CrB-type YbSi (Cmcm): theory against experiment

### Density
| source | value | notes |
|---|---|---|
| experiment | 8.169 g/cm³ | X-ray |
| r²SCAN | 7.67 g/cm³ | calculated |
| GGA-PBEsol | 7.479 g/cm³ | calculated |
| r2SCAN+rVV10 | 7.77 g/cm³ | calculated |

### Formation energy
| source | value | notes |
|---|---|---|
| experiment | -102.2 kJ/mol, or -0.5296 eV/atom | formation enthalpy, 298 K, Knudsen effusion mass spectrometry and weight loss |
| r²SCAN | -0.732 eV/atom | calculated |
| r2SCAN+rVV10 | -0.762 eV/atom | calculated |
| GGA-PBEsol | -0.707 eV/atom | calculated |
| PET-OMat-S (machine-learned potential) | -0.817 eV/atom | calculated |